DFT results

| compound | symmetry | case | method | remark | electron affinity [eV] | measured |
|---|---|---|---|---|---|---|
| hexagonal BaBr2 | P-62m | (10-10) surface, 21.9 Å film | vdW-DF-cx | - | 2.4 | - |
| TlCdSb | - | (010) thin film, ≈10 Å thick, Tl → Na substitution at the outermost Tl sites | HISS+SOC | - | 3.5 | - |
| (0 1 0)-oriented La₄N₂O₃ surface | C2/m | t_film = 3.7 Å | r²SCAN | - | 1.2 | - |
| (0 1 0)-oriented RbAuSeS₂ surface | C2/c | t_film = 12.4 Å | MS0 | - | 2.5 | - |
| (0 1 0)-oriented LaAuS₂ surface | C2/m | t_film = 11.5 Å | r²SCAN | - | 3.4 | - |
| (1 1 0)-oriented CsRbBr₂F₂ surface | I4mm | t_film = 11.8 Å | MS0 | - | 2.8 | - |
| (0 0 1)-oriented cadmium orthosilicate surface | Fddd | t_film = 8.9 Å | r²SCAN | - | 5.1 | - |
| Bi₂Sb₄STe₈ | Cm | two-dimensional structure, 1 monolayer | HSEsol+SOC | - | 4.8 | - |
| (11-20)-oriented HfTiNi₂Si₂ surface | R3m | t_film = 4.0 Å | LDA | - | 4.1 | - |
| ZrSnSSe₃ | Pm | two-dimensional structure, 1 monolayer | MS0 | doubtful | 5.2 | - |
| (1 1 0)-oriented Rb₂VF₂Cl₄ surface | C2/m | t_film = 11.2 Å | HSE06 | - | 4.5 | - |
| Mg2Pb3S4Se | R-3m | (11-20) surface, 4.0 Å film | PBEsol | - | 2.9 | - |
| (1 1 0)-oriented LaInOSe₂ surface | Aem2 | t_film = 5.3 Å | r²SCAN | - | 3.3 | - |
| (0 1 0)-oriented OsBiSe surface | P2₁/c | t_film = 12.8 Å | HSE06 | - | 4.3 | - |
| K4ZnSb2 | R-3m | (10-10) surface, 8.6 Å film | HISS+SOC | - | 1.7 | - |
| (1 0 0)-oriented ordered Rb₀.₈K₀.₂I surface | I4/mmm | t_film = 10.2 Å | LDA | - | 2.3 | - |
| InGaN2 | Pmc21 | (100) surface, 8.3 Å film | HSE06 | - | 4.2 | - |
| Ca₂In₂S₅ | P-3m1 | two-dimensional structure, 1 monolayer | r2SCAN+D3(BJ) | - | 4.5 | - |
| (1 1 0)-oriented zircon-type scandium orthoarsenate surface | I4₁/amd | t_film = 9.5 Å | PBEsol | - | 4.6 | - |
| (1 1 0)-oriented AuAlS₂ surface | P2/c | t_film = 6.3 Å | r2SCAN+D4 | - | 4.1 | - |
| CoC₄N₂H₄Cl₂ | Cmmm | two-dimensional structure, 3 ML | r2SCAN+rVV10 | doubtful: the cells may be in different spin or electronic states, so their differences needn't come from the stated change | 4.5 | - |
| Sn2PtS4Se2 | - | neutral S vacancy (site 2 of 4) in a sheet, 27-atom cell | HSE06 | doubtful | 4.6 | - |
| antimonselite (diantimony triselenide) | - | two-dimensional structure, 1 monolayer | rev-vdW-DF2 | - | 4.6 | Sb2Se3 (Pnma): electron affinity 4.15 eV |
| (10-10)-oriented strontium monotelluride surface | P6₃/mmc | t_film = 15.9 Å | HSE06 | - | 3.1 | SrTe (Fm-3m): electron affinity 2.4 eV (temperature dependence of conductivity and thermionic emission) |
| (1 0 0)-oriented Ba₂Ag₂CoO₂Se₂ surface | I4/mmm | t_film = 6.0 Å | HSE06 | doubtful | 3.2 | - |
| (10-10)-oriented 4H-carborundum surface | P6₃mc | H-passivated thin film, t = 10.7 Å | PBEsol | - | 2.5 | - |
| Li2CdSiS4 | I-4 | (100) surface, 5.6 Å film | HISS | - | 2.5 | - |
| WMo₂Se₄Te₂ | - | Bi_Se defect (site 2 of 4) in a sheet, 1-in-12 replacement | PBEsol | doubtful | 5.1 | - |
| (10-10)-oriented PbSnPo₂ surface | R-3m | t_film = 8.0 Å | PBEsol | - | 4.0 | - |
| (0 1 0)-oriented Cu₂HgSiSeTe₃ surface | Cm | t_film = 12.8 Å | PBEsol | doubtful: the cells may differ in a second way, such as a distortion that only some of them made, so their differences needn't come from the stated change | 4.7 | - |
| (11-20)-oriented Cd₃Hg₂STe₄ surface | R3m | t_film = 6.8 Å | HSE06 | - | 3.8 | - |
| Tl₂HSBr | - | (100) thin film, slab thickness of about 12 Å, surface indexed in the ordered cell | HSE06 | - | 2.7 | - |